Computed values

Sr-Mg-Rh compound SrMgRh4 (space group F-43m, cubic) by HSE06 hybrid DFT -> density of states within about 0.4 eV of the Fermi level 0.624 states/eV per atom
(010)-oriented BrHOSr surface (space group C2/m, monoclinic), 4.2 Å film by r2SCAN meta-GGA -> ionization potential 6.38 eV
Co-Pd compound Co5Pd3 (space group R3m, rhombohedral) by r2SCAN+rVV10 -> calculated band gap 0.00 eV
(11-20)-oriented ordered CdS0.2Se0.6Te0.2 surface (space group R3m, rhombohedral), 4.3 Å film by HSE06 hybrid DFT -> surface energy 0.23 J/m2
ordered Ba0.75Sr0.25 (space group Cmcm, orthorhombic), neutral Ba vacancy (next to 8 Ba), 32-atom cell, Sr-rich by HSE06 hybrid DFT (remark: doubtful: it includes the strain energy of another functional's geometry) -> formation energy 0.90 eV
Ti-Co-Ag-Al compound TiCoAgAl (space group P4mm, tetragonal), neutral Ag vacancy, 32-atom cell by r2SCAN+rVV10 -> density of states within about 0.4 eV of the Fermi level 0.622 states/eV per atom, spin polarisation near the Fermi level 38.60 %, net spin moment of the cell 8.257 μB, largest spin moment on one atom 1.056 μB
Ta-Ag-Al compound Ta2AgAl3 (space group P63/mmc, hexagonal) by DFT (PBEsol) -> bulk modulus 166 GPa
cubic CTi2 by r2SCAN meta-GGA -> lattice constant a 8.628 Å [experiment: a = 8.6 Å (ordered carbon vacancies, 33 at.% C)]
Sr-Ni-In compound SrNi4In2 (space group I4/mcm, tetragonal), In-site Al, 1 in 8 by rev-vdW-DF2 (remark: doubtful: it includes the strain energy of another functional's geometry) -> substitution energy -0.68 eV
CaPdNiP2 (space group I-4m2), (100) surface, 8.0 Å film by r2SCAN meta-GGA -> work function 3.89 eV
Pd-Au-Sn compound PdAu2Sn6 (space group C2/m, monoclinic), (100) slab, 10.1 Å film by HSE06 hybrid DFT (remark: doubtful: it includes the strain energy of another functional's geometry) -> surface energy 0.64 J/m2
MnGa2Se4 (space group I-4) by PBEsol+SOC -> largest spin moment on one atom 4.220 μB, largest orbital moment on one atom, in size 0.015 μB [experiment: ordered moment 4.8 μB (for Mn, neutron powder diffraction at 4.2 and 3 K)]
LaRhC2 (lanthanum rhodium carbide) (space group P41, tetragonal) by r2SCAN+rVV10 -> calculated gap between filled and empty levels 0.000 eV
Rh-Zn-In compound Rh2ZnIn5 (space group P42/m, tetragonal) by r2SCAN+D3(BJ)-ATM+SOC -> density of states within about 0.4 eV of the Fermi level 0.312 states/eV per atom
(100)-oriented ordered HgSe0.4Te0.6 surface (space group I-4m2, tetragonal), 6.8 Å film by DFT (PBEsol) -> surface energy 0.20 J/m2
V2TiMoO8 (space group Immm) by HSE06 hybrid DFT -> density of states within about 0.4 eV of the Fermi level 0.044 states/eV per atom, spin polarisation near the Fermi level 99.93 %, largest spin moment on one atom 1.248 μB
Sc2RuAgC (scandium ruthenium silver carbide) (space group P4/mmm, tetragonal), Ru-site Fe, 1 in 6 by r2SCAN+rVV10 -> density of states within about 0.4 eV of the Fermi level 0.492 states/eV per atom, spin polarisation near the Fermi level -7.00 %, net spin moment of the cell 1.96 μB, largest spin moment on one atom 2.217 μB
Sr2PtI (strontium platinum iodide) (space group P21/m, monoclinic), (100) slab, 12.3 Å film by TM -> work function 2.28 eV
W-Fe compound WFe3 (space group Pm-3m, cubic), (111) slab, 6.2 Å film by r2SCAN meta-GGA (remark: doubtful: it includes the strain energy of another functional's geometry) -> surface energy 2.71 J/m2
Mg-Cu-Ga compound MgCu3Ga2 (space group P63/mmc, hexagonal), (10-10) slab, 3.6 Å film by HSE06 hybrid DFT (remark: doubtful: it includes the strain energy of another functional's geometry) -> surface energy 1.22 J/m2
Ba5Ta4O15 (barium tantalum oxide) (space group P-3m1, trigonal), O-site As (site 3 of 3), 1 in 15 by LAK (remark: doubtful) -> net spin moment of the cell 0.500 μB, largest spin moment on one atom 0.197 μB
Mo-Pt-Pd compound MoPt3Pd3, thin (0001)-oriented layer, about 9 Å thick (on the ordered crystal's own axes), with Cu for the outermost Pd by HSE06 hybrid DFT -> calculated band gap 0.00 eV
PbFCl-type ClGdO by DFT (PBEsol) -> magnetic moment 2.33 μB/atom
CaRh2Ge2 (space group I4/mmm), neutral Ge vacancy, 25-atom cell by r2SCAN meta-GGA -> mean outward shift of the defect site's first shell of neighbours 0.001 Å, largest shift of a host atom 0.068 Å
wurtz-stannite Cu2S4SiZn, Cu-site Fe, 1 in 8 by r2SCAN+rVV10 -> net spin moment of the cell 3 μB, largest spin moment on one atom 2.643 μB
CsPrS2 (cesium praseodymium sulfide) (space group R-3m, rhombohedral) by DFT (PBEsol) -> magnetic moment 0.50 μB/atom
Mg-Pt-Ga compound MgPt5Ga (space group P4/mmm, tetragonal) by HISS -> density of states within about 0.4 eV of the Fermi level 0.526 states/eV per atom
MgCoNi2C (magnesium cobalt nickel carbide) (space group P4/mmm, tetragonal), neutral Co-on-Ni antisite, 30-atom cell by DFT (PBEsol) -> density of states within about 0.4 eV of the Fermi level 0.662 states/eV per atom
TiTa2Nb3Ge3 (titanium tantalum niobium germanide) (space group R3, rhombohedral) by DFT (PBEsol) -> formation energy -0.03 eV/atom
La7NdRh2Ag6 (space group Fmm2) by DFT (PBEsol) (remark: doubtful: the k-mesh, or the interpolation on it, may be too coarse) -> lattice constant a 7.905 Å, lattice constant b 9.596 Å, lattice constant c 22.01 Å
Rb-Ba-Hg-Bi compound RbBaHgBi (space group F-43m, cubic), neutral Ba-on-Rb antisite, 32-atom cell, from the pure elements by HSE06 hybrid DFT (remark: doubtful: it includes the strain energy of another functional's geometry) -> formation energy -0.89 eV
TbPtP (terbium platinum phosphide) (space group P-6m2, hexagonal), (11-20) slab, 4.1 Å film by r2SCAN meta-GGA -> surface energy 1.40 J/m2